First-principles data

crystal; symmetry; system; theory; remark; result
CaAl2Se2S2; Fddd; -; a hybrid's calculation of manganese's light (HSE06 ΔSCF on r2SCAN+U's structure, scaled to measurement); -; emission energy Eem of Mn²⁺ 2.03 eV
ilmenite-type zinc metatitanate; -; (0001) face, sites: 1; the study of adsorption in the RPA (on RPBE's orbitals and r2SCAN's structures); -; ΔE_ads of OH at the RPA level 2.15 eV
NiCu8; I4/mmm; (411) face, spin-paired calculation; r²SCAN; -; electron work function 4.6 eV
potassium tetrafluoropalladate(II); C2/m; (001) face; r2SCAN+rVV10; about 0.9 eV more on a face of like energy; "depth of the conduction band minimum below the vacuum level in semilocal DFT 2.75 eV; ionization energy (IE) calculated with a semilocal XC functional 5.26 eV"
Ta5B2P; I4/mcm; -; r²SCAN; -; bulk modulus 267 GPa
SmMgAu; P-62m; (11-21) face; the study of adsorption in HSE06 (starting from r2SCAN's structures); on one of two sides that nearly tie; "CO adsorption energy (HSE06) -1.23 eV; ΔE_ads(H) − ΔE_ads(CO) (HSE06) 0.28 eV"
pyrite-type CdS2; -; -; HSE; -; total magnetic moment per atom 0.0 μB per atom
La3InTe6; Pnnm; -; r2SCAN+rVV10; -; "calculated density 6.51 g/cm3; E_hull (compound itself excluded from the hull) 9 meV/atom; cohesion energy 4.55 eV per atom"
HoMn6Sn4Ge2; P6/mmm; -; r²SCAN; 4f moments left out; "maximum atomic magnetic moment μ_max 3.46 Bohr magnetons; spontaneous magnetization 0.00 T; Fermi-level spin polarization magnitude 0.00 %; min(E_non-FM) − EFM -21 meV per magnetic atom"
Cu2Ga2Te3Se; C2; -; DD-r2SCANH with spin-orbit coupling; -; calculated electronic band gap 1.1 eV
Ba7TiN6; Pbcn; -; r2SCAN+rVV10; -; formation energy from the elements -0.9 eV per atom
La3Ga4Ge4; Immm; (001) face; r2SCAN+rVV10; -; E_surf 0.7 J m⁻²
TiTaN; Cmmm; (201) face; r²SCAN; -; electron work function 4.2 eV
Heusler Ni2NbAl; -; -; r²SCAN; -; "rigidity modulus 61 GPa; E 167 GPa"
Co9Si4B2; I-42m; He_i defect; r²SCAN; -; "E_bind (single He interstitial) -2.95 eV; V(host + one He atom) − V(host) 5.0 Å^3; change in total magnetization of the cell upon insertion of one He atom 0.60 Bohr magnetons"
Fe15CoP64; C2; -; r²SCAN; -; bulk modulus 144 GPa